GGA-PBE run on zinc-blende gallium mononitride [F-43m, No. 216], europium substituting for gallium, substituted fraction x = 1/16 finished: a = 4.603 Å, mean dopant-site bond length (CN = 4) = 2.246 Å, volumetric strain based on volume per atom = 3.599 %
PBE+D3(BJ) run on NbS2Cl2 [C2/m, No. 12] finished: a = 6.202 Å, lattice parameter b = 11.06 Å, c = 6.575 Å, D_calc = 3.593 g cm⁻³, average nearest-neighbour interatomic distance = 2.327 Å, interaxial angle β in the conventional cell = 110.9 deg; vs measured: a = 6.278, b = 11.091, c = 6.693 Å (crystal structure determination, on the paper's own axes), density 3.45 g/cm³ (monoclinic, X-ray density)
GGA-PBE run on TaNb3 [Fm-3m] finished: a = 6.624 Å
DFT-LDA run on SrTaNb2O6 [Amm2, No. 38], hydrogen substituting for oxygen (next to 2 Nb), substituted fraction x = 1/18 finished: a = 2.894 Å, lattice parameter b = 11.63 Å, c = 7.251 Å, mean dopant-site bond length (CN = 2) = 2.051 Å, volumetric strain based on volume per atom = -0.256 %
GGA-PBEsol run on bismuth oxysulphide (Bi2O2S) [Fmmm, No. 69] finished: a = 5.400 Å, lattice parameter b = 5.408 Å, c = 11.90 Å
GGA-PBEsol run on niobium disilicide (NbSi2) [P3212, No. 153] finished: a = 4.770 Å, c = 6.569 Å
GGA-PBE run on CsKBr2 [R-3m, No. 166] finished: a = 4.962 Å, c = 24.54 Å, D_calc = 3.159 g cm⁻³, average nearest-neighbour interatomic distance = 3.464 Å, separation of the closest pair of atoms = 3.405 Å
r²SCAN run on rutile ZnF2 [P42/mnm] finished: a = 4.705 Å, c = 3.126 Å; vs measured: a = 4.711, c = 3.132 Å (rutile)
PBE+D3(BJ) run on CdI2-type magnesium dibromide finished: a = 3.814 Å, c = 6.263 Å, D_calc = 3.875 g cm⁻³, average nearest-neighbour interatomic distance = 2.670 Å, average layer-to-layer distance = 6.263 Å; vs measured: a = 3.82 Å (CdI2 type), density 3.72 g/cm³ (trigonal)
GGA-PBEsol run on Na6ZnGa2 [C2/m] finished: a = 9.144 Å, lattice parameter b = 5.315 Å, c = 10.17 Å, D_calc = 2.423 g cm⁻³, average nearest-neighbour interatomic distance = 2.881 Å, interaxial angle β in the conventional cell = 108.1 deg
GGA-PBEsol run on LaAlSi [I41md, No. 109], lead substituting for silicon, substituted fraction x = 1/10 finished: a = 4.302 Å, c = 14.71 Å, mean dopant-site bond length (CN = 3) = 2.622 Å, volumetric strain based on volume per atom = 2.080 %
r²SCAN run on CdAl2Te4 [I41/amd, No. 141], silver substituting for cadmium, substituted fraction x = 1/4 finished: a = 8.319 Å, c = 11.80 Å, mean dopant-site bond length (CN = 4) = 2.762 Å, volumetric strain based on volume per atom = -0.955 %
PBE+D3(BJ) run on NaAlTe2 [Amm2, No. 38], arsenic substituting for tellurium (4-fold site), substituted fraction x = 1/18 finished: a = 3.851 Å, lattice parameter b = 3.781 Å, c = 14.92 Å, mean dopant-site bond length (CN = 4) = 2.592 Å, volumetric strain based on volume per atom = -1.587 %
GGA-PBE run on Cd2Zn3S3Se2 [Cm, No. 8] finished: a = 7.005 Å, lattice parameter b = 4.044 Å, c = 16.90 Å
r²SCAN run on Cr2In [I4/mmm, No. 139] finished: a = 3.013 Å, c = 9.472 Å, D_calc = 8.451 g cm⁻³, average nearest-neighbour interatomic distance = 2.523 Å, separation of the closest pair of atoms = 2.378 Å
GGA-PBE run on SiC [P3m1], P substituting for C (site 5 of 5), 1 in 20 finished: a = 3.126 Å, c = 12.78 Å, mean dopant-site bond length (CN = 4) = 2.156 Å, volumetric strain based on volume per atom = 3.004 %
GGA-PBEsol run on InGaAlP3 [Imm2] finished: a = 3.943 Å, lattice parameter b = 3.951 Å, c = 16.82 Å
GGA-PBEsol run on Sn2STe [R-3m, No. 166], bismuth substituting for tin, substituted fraction x = 1/14 finished: a = 4.284 Å, c = 20.46 Å, mean dopant-site bond length (CN = 6) = 3.017 Å, volumetric strain based on volume per atom = 0.427 %
GGA-PBEsol run on GaAl2N3, (010) slab, parent-cubic {110} orientation, with a thickness of about 14 Å finished: a = 3.127 Å, lattice parameter b = 4.415 Å, average nearest-neighbour interatomic distance = 1.873 Å, distance between the outermost atomic planes = 12.57 Å
GGA-PBE run on In2Ga3AlP6 [P1] finished: a = 3.995 Å, lattice parameter b = 6.932 Å, c = 10.57 Å
GGA-PBE run on tetragonal AISe finished: a = 6.214 Å, c = 11.92 Å; vs measured: a = 6.102, c = 11.69 Å (chalcopyrite, 298 K)
GGA-PBEsol run on Na2CuTiS4 [P-6m2] finished: a = 8.000 Å, c = 11.74 Å
GGA-PBE run on titanium(IV) carbide (TiC), (001) slab, thickness ≈ 9 Å finished: a = 3.063 Å, average nearest-neighbour interatomic distance = 2.123 Å, distance between the outermost atomic planes = 6.571 Å
GGA-PBE run on manganese(IV) oxide (MnO2) [P42nm, No. 102] finished: a = 4.439 Å, c = 2.870 Å